potassium sodium bismuth bromide KNa2BiBr6 (R3) / DD-PBE0 / theoretical smallest valence-to-conduction band gap at the same k-point 5.672 eV
Al6P3AsSb2 (P3m1), uniaxial strain ε = -0.5% along [0001] / mBEEF / theoretical energy band gap 0.66 eV
RbSnInF6 (P1) / r2SCAN (remark: doubtful) / lowest Γ-point phonon frequency excluding acoustic modes (imaginary reported as negative) 38.69 1/cm / ⟨ε∞⟩ 2.479 / static refractive index n(0) averaged over directions 1.575
YZrSn (P4/nmm) / optB88-vdW (remark: without LO-TO splitting) / highest optical phonon frequency at Γ 200 1/cm
TaNb2Mo5 intermetallic (I4/mmm), -1.5% equibiaxial strain in (001), other strain components zero / HSE06 / theoretical energy band gap 0.00 eV
WC-type tantalum(IV) carbide (P-6m2) / SCAN / heat of formation -0.20 eV per atom; vs expt.: TaC (face-centred cubic, Fm-3m): formation enthalpy -144.8 kJ/mol
ordered Mg0.5Zn0.5O (Pmmn), external pressure of 12 GPa / TASK / theoretical smallest valence-to-conduction band gap at the same k-point 5.168 eV; vs expt.: Mg0.5Zn0.5O (alloy, P63mc): band gap 4.5 eV (film)
GaAlTe2Se (Cc) / LDA / mean atomic volume 28.0 Å3/atom
alpha′-Ag3In, applied [110]–[001] shear of +1.8% / PET-MAD-S 1.6 (machine-learned potential) / lowest Γ-point phonon frequency excluding acoustic modes (imaginary reported as negative) 91.91 1/cm
Mg2Cd3S3Se2 (R3m) / r2SCAN / lattice parameter a 4.164 Å / c-axis lattice parameter 51.25 Å / ρ 4.142 g cm⁻³ / average nearest-neighbour interatomic distance 2.535 Å
indium gallium phosphide InGa5P6 (Pmm2) / PET-OMat-S (machine-learned potential) / polycrystalline shear modulus in the Voigt-Reuss-Hill approximation 43.98 GPa / Young's modulus E in the Hill approximation 109.6 GPa / Poisson's ratio (Hill) 0.246 / empirically estimated Vickers hardness 6.640 GPa / polycrystalline longitudinal sound velocity 5.622 km/s / transverse wave speed cT in a polycrystalline solid 3.261 km/s
indium gallium phosphide In2GaP3 (Cmc21) / r2SCAN / orientationally averaged effective hole mass (harmonic average) 0.238 m₀
PdAuCoSn2 intermetallic (P3m1) / r2SCAN (remark: without LO-TO splitting) / highest optical phonon frequency at Γ 212 1/cm
Y3OsZn2 intermetallic (P4/mmm) / PET-OMat-S (machine-learned potential) / lowest Γ-point phonon frequency excluding acoustic modes (imaginary reported as negative) 69.63 1/cm
chalcopyrite magnesium germanium diarsenide / HSE06 / heat of formation -0.35 eV per atom
YCoBN (P4/nmm) / LDA / D(E) averaged from about 0.2 eV below to about 0.2 eV above EF 0.284 states/eV per atom
Ni5SiAs (P4/mmm) / r2SCAN / D(E) averaged from about 0.2 eV below to about 0.2 eV above EF 0.552 states/eV per atom
Ga4Se3S2 (C2/m) / r2SCAN / heat of formation -0.52 eV per atom
lead tin telluride Pb5SnTe6 (C2/m), (100)-plane biaxial strain: +0.75% / HSE06 / theoretical smallest valence-to-conduction band gap at the same k-point 0.890 eV
Rb4OSe (P4/mmm) / LDA / lowest Γ-point phonon frequency excluding acoustic modes (imaginary reported as negative) 36.41 1/cm
Ba2CdTe2F2 (P-4m2) / PBE0 / bulk modulus 41 GPa
La4CuIn3 intermetallic (Pmm2), uniaxial strain ε = +0.5% along [010] / r2SCAN / d_max from La to its first coordination shell 3.994 Å / average Poisson strain -0.189 %
Ge3C (P63mc) / PBEsol / heat of formation 0.56 eV per atom
ordered In0.5Al0.5Te (Cc) / LDA (remark: doubtful: it includes the strain energy of another functional's geometry) / heat of formation -0.32 eV per atom
platinum boride Pt3B2 (R-3c) / PBEsol+SOC / theoretical energy band gap 0.00 eV
hafnium zirconium carbide HfZr2C3 (P3m1), +1.6% equibiaxial strain in (0001), other strain components zero / HSE06 / theoretical energy band gap 0.92 eV
AgAuCd2Ga2Te6 (P1) / r2SCAN+D4 / mean atomic volume 31.6 Å3/atom
osmium arsenide Os3As2 (P-3m1), applied [0001]–[11-20] shear of +4.5% / WC / theoretical energy band gap 0.00 eV
potassium scandium oxide KScO2 (R3m) / r2SCAN / theoretical energy band gap 4.40 eV
Mg4Pt3AuGa2 (C2), +3% biaxial strain in the (001) plane / optB86b-vdW / theoretical energy band gap 0.00 eV
thallium vanadium selenide Tl3VSe4 (I-43m), +4.5% equibiaxial strain in (111), other strain components zero / LDA / theoretical smallest valence-to-conduction band gap at the same k-point 1.509 eV
GaAl5Sb3As3 (P3m1) / PBEsol / mean atomic volume 25.9 Å3/atom